DFT results

Measurements on unstrained Ag2Se (orthorhombic, P212121) find a density of 8.237 g/cm³ (293 K, X-ray diffraction). With PBE, we obtain for Ag2Se [I4/mmm] (+1% biaxial strain in the (001) plane) an a-axis lattice constant of 4.605 Å, a c-axis length of 6.312 Å, a calculated density of 7.311 g/cm³, an average nearest-neighbor distance of 2.791 Å, a min. Ag–1NN distance of 2.791 Å and a longest Ag–neighbour distance in the first coordination sphere of 2.791 Å.
Calculations on ordered In0.75Ga0.25N [Pm] (+2% uniaxial strain along [010]) with GFN1-xTB (tight binding) yield a volume of 16.2 Å³/atom.
Calculations on MgSnO3 [R32] (-2.4% uniaxial strain along [11-20]) with PET-OMat-S (machine-learned potential) yield an energy relative to the unstrained structure of 4.036 meV per atom and a σ (uniaxial, tension positive) of -4.543 GPa.
With AM05, we obtain for Co3Rh [R-3m] a magnetic moment per atom of 1.46 Bohr magnetons per atom.
With PBEsol, we obtain for simple cubic Bi an electronic DOS in a window of about ±0.2 eV centered on the Fermi energy of 0.563 states/eV per atom.
With LAK, we obtain for a 2D form of GeSb2Se2Te2 (+1.5% uniaxial strain along a shortest lattice vector) (remark: doubtful) an EA of 4.97 eV.
With r2SCAN+SOC, we obtain for ordered Ta0.5Nb0.5C [P-6] (-2.4% biaxial strain in the (0001) plane, other dimensions held) (remark: doubtful: the cell may not be fully relaxed) an electronic DOS in a window of about ±0.4 eV centered on the Fermi energy of 0.432 states/eV per atom.
Calculations on O6Sr2TaTi [P4/mmm] with CHGNet 0.3.0 (machine-learned potential) yield a volume of 13.0 Å³/atom.
With PET-OMAD-S (machine-learned potential), we obtain for AuPb2Sn2 [Ccc2] a volume of 26.7 Å³/atom.
With SevenNet-l3i5 (machine-learned potential), we obtain for Ba3HfSn2O9 [Cmmm] a bulk modulus of 146 GPa.
Experimentally, unstrained NaAlSi (P4/nmm) has a band gap of 0 eV (a metal, no gap). Calculations on NaAlSi [P4/nmm] (on the lattice of NaAlGe) with PBEsol yield a calculated electronic band gap of 0.00 eV.
With PBEsol, we obtain for CoFe9Pt2 [P2/m] an electronic DOS in a window of about ±0.4 eV centered on the Fermi energy of 0.824 states/eV per atom, a DOS spin polarization near EF of -39.34 % and a maximum local spin moment of 2.746 μB.